Computed values

Q: What does a learned potential, quasi-harmonic to first order, on a structure that the potential relaxed and DFT didn't give for Zr5IrBi3 [P63/mcm]?
A: The orientationally averaged coefficient of linear thermal expansion α at room temperature from a machine-learned interatomic potential is 10.3 10⁻⁶/K, the MLIP-predicted mean CLTE, 300 K to 1000 K is 10.6 10⁻⁶/K, the Grüneisen γ (300 K, ML potential) is 1.94, the αV KT (300 K, ML potential) is 3.55 MPa/K, the axial thermal expansivity along a at room temperature using a machine-learned force field is 10.2 10⁻⁶/K and the linear thermal expansion coefficient along the b axis at room temperature from a machine-learned potential is 10.2 10⁻⁶/K.

Q: What does DD-r²SCANH give for Na2MgSiO4 [Pc]?
A: The calculated E_gap is 8.2 eV.

Q: What does r²SCAN+rVV10 give for Cl3CsCu2 [Cmcm]?
A: The electron band mass is 0.42 m_e.

Q: What does r²SCAN+rVV10 give for Cs2S2Te [Cmc21]?
A: The mean refractive index change per unit pressure is 103.07 10⁻³ per GPa, the maximum stress-optic coefficient is 99.38 per TPa, the max. AOFM for longitudinal acoustic waves is 365 10⁻¹⁵ s³/kg and the highest value of the Brillouin figure n⁷p²/(ρv) is 6025.8 10⁻⁹ m² s/kg.

Task: estimate the DFT-PBEsol result for tistarite (O3Ti2).
Answer: total magnetic moment per atom 0.0 μB per atom

Task: estimate the a calculation of effective masses (r²SCAN on HSE06's structure, without spin-orbit coupling) result for SrCaCdO3 [C2/m].
Answer: ⟨mh*⟩ 1.71 m_e, DOS effective mass of electrons mde 0.34 m_e, m*e along the lightest axis 0.33 m_e, electron effective mass in the heaviest direction 0.37 m_e, energy of the next band above the CBM at the same k-point, relative to the CBM 3.53 eV and density of states effective mass of holes mdh 3.19 m_e

Q: What does DFT-PBEsol give for CaN5Ti4 [R-3m]?
A: The ω_log is 34.1 meV, the clean-limit London penetration depth is 57 nm, the clean-limit coherence length is 52 nm, the superconducting gap anisotropy on the Fermi surface is 41 % and the electron–phonon coupling constant times mean square phonon energy is 1124 meV².

Q: What does DFT (r2SCAN) give for CsF7HI [P-1]?
A: The V/N is 17 Å^3/atom.
Experimentally, it has a volume of 16.32 Å³/atom (120 K, diffraction).